DFT results

ordered PbHgS0.5Te1.5 in #156 was studied in LAK (remark: doubtful: it includes the strain energy of another functional's geometry), where its formation energy per atom equals -0.15 eV per atom. Within PBEsol+D3, C4H9N7 in #11 (at p = 8 GPa) (remark: doubtful) is found to have a hole effective mass (harmonic mean over directions) of 4.726 m_0. Within DFT (LDA), Pd in #225 (remark: doubtful) is found to have an electronic DOS in a window of about ±0.2 eV centered on the Fermi energy of 2.131 states/eV per atom. δ-WC was studied in PET-MAD-S 1.6 (machine-learned potential), where its compression modulus equals 340 GPa. In experiments on it, the bulk modulus is 384 GPa (WC type). SrScAg2Ga2 in #164 was studied in SevenNet-0 (machine-learned potential), where its cell volume per atom equals 23.0 Å³/atom. ordered SrZr0.5Ti0.5O3 in #99 was studied in DFT (LDA), where its calculated min. direct gap equals 2.278 eV. ScHf2Fe9 in R-3m (+4.5% biaxial strain in the (0001) plane, other dimensions held) was studied in DFT-r2SCAN, where its calculated band-gap energy equals 0.00 eV. PdTi2Te4 in #12 was studied in DFT-HSE06, where its calculated band-gap energy equals 0.00 eV. SnGe2S4Te2 in #8 (cell parameters taken from Ti2SnS4Te2) was studied in MS-PBEl, where its electronic DOS in a window of about ±0.2 eV centered on the Fermi energy equals 0.246 states/eV per atom. Within DFT-PBEsol, AlGa2N3 in #36 ([001] axis strained uniaxially by -1.5%) is found to have a calculated band-gap energy of 2.67 eV. Experiment gives AlGa2N3 (alloy, P63mc) a band gap of 4.09 eV (film, photoluminescence peak). Within DFT-PBEsol, Mg3Pb3Cu4In4 in #8 (ordering with Cm symmetry, 88% of pairs unlike) (remark: doubtful) is found to have an energy per atom referenced to the C2/m-ordered phase with 100% unlike pairs of 1.860 meV/atom. Within AM05, Pt2Ni2CuRu3 in I4mm is found to have an electronic DOS in a window of about ±0.2 eV centered on the Fermi energy of 1.504 states/eV per atom.